First-principles data

With r2SCAN, we obtain for GeTe2 (space group Pa-3) (on the lattice of PbTe2) a K0 of 12 GPa.
With SCAN+rVV10, we obtain for ZrMo2O8 (space group P-3m1) (at 6 GPa) (remark: doubtful) a harmonic mean of the directional hole effective masses of 4.173 m_e.
Calculations on copper cadmium tin sulfide (space group Pmm2, No. 25) with PBEsol yield a formation energy per atom of -0.41 eV per atom.
With PBEsol, we obtain for HfBi2SnO6 (space group R3, No. 146) a formation energy per atom of -1.88 eV per atom.
With WC, we obtain for β-silicon nitride a computed energy band gap of 4.20 eV. In experiments on Si3N4 (amorphous), the band gap is 5.0 eV (stoichiometric).
Calculations on β-Zn2V2O7 (space group C2/m) with DD-RSH-CAM yield a computed energy band gap of 5.35 eV.
Calculations on BiPt2N3 (space group P21, No. 4) with r2SCAN yield an avg. 1NN shell distance (Bi site) of 2.339 angstrom.
Calculations on ordered ZrS0.2Se1.8 (space group P3m1, No. 156) ((0001) plane strained biaxially by -3%) with r2SCAN+rVV10 yield a computed energy band gap of 0.16 eV.
With HSE06, we obtain for Hg3ZnTe4 (space group Pc) (remark: doubtful: it includes the strain energy of another functional's geometry) a relative energy E_rel (reference: I-42m ordering) of 3.315 meV/atom.
With r2SCAN+SOC, we obtain for MgHfPtZn (space group P4/nmm) an average DOS within approximately ±0.4 eV of the Fermi level of 0.384 states/eV per atom.
Calculations on Hf4MnRh3 (space group P4/mmm) (+2.4% uniaxial strain along [110]) with PBEsol yield an average DOS within approximately ±0.2 eV of the Fermi level of 0.630 states/eV per atom, an elastic strain energy of 3.020 meV/atom and an axial stress under uniaxial loading (tensile positive) of 2.698 GPa.
With PET-MAD-S 1.6 (machine-learned potential), we obtain for AlZn2 (space group Immm, No. 71) a K0 of 68 GPa.
With r2SCAN, we obtain for MoTi6Nb (space group P4/mmm, No. 123) a volume of 16.9 Å3/atom.
With PET-OMAD-S (machine-learned potential), we obtain for Ag2PbSSe2 (space group Cmc21) a volume of 26.8 Å3/atom.
With r2SCAN, we obtain for HfZrTi2Pd2 (space group I4/mmm) (I4/mmm order with 100% unlike pairs) an average DOS within approximately ±0.4 eV of the Fermi level of 0.703 states/eV per atom.
With vdW-DF3-opt2, we obtain for Zr4HfSiN2 (space group P-6m2) an average DOS within approximately ±0.2 eV of the Fermi level of 0.584 states/eV per atom.
Calculations on Co2La2Mg (space group Cmmm, No. 65) (ferromagnetic) with SCAN+rVV10 yield an average DOS within approximately ±0.4 eV of the Fermi level of 0.806 states/eV per atom, a spin polarization P close to the Fermi level of -23.00 % and a largest on-site spin moment of 1.344 μB.
Calculations on CoNiP (space group P4/nmm) (+1.5% biaxial strain in the (100) plane) with HSE06 yield a computed energy band gap of 0.00 eV.
Calculations on C2H8FN4O4P (space group Cc, No. 9) (uniaxial strain ∥ [001]: -2.4%) with HSE06+D3 yield a volume of 9.1 Å3/atom. Measurements on unstrained C2H8FN4O4P (Cc) find a volume of 9.40 Å³/atom (120 K, diffraction).
With PBEsol, we obtain for Al3Ni2Ru4Ti2Si (space group I4mm, No. 107) a volume of 13.0 Å3/atom.
With v2-sregTM, we obtain for Cu5Sn2S7 (space group C2, No. 5) ((100) plane strained biaxially by +1.2%) an average DOS within approximately ±0.4 eV of the Fermi level of 0.398 states/eV per atom.
With PET-MAD-S 1.6 (machine-learned potential), we obtain for PdCuMg4Ge2 (space group P-6m2, No. 187) (uniaxial strain ∥ [1-100]: -1%) an elastic strain energy of 0.617 meV/atom and an axial stress under uniaxial loading (tensile positive) of -1.074 GPa.
With HSE06, we obtain for NaBrF2 (space group R-3m, No. 166) a computed smallest valence-to-conduction band gap at the same k-point of 3.334 eV and a median optical transition energy of 10.93 eV.
With WC, we obtain for titanium (space group P6/mmm, No. 191) (uniaxial strain ∥ [0001]: -0.5%) a ⟨vF⟩ of 2.153 10⁵ m/s.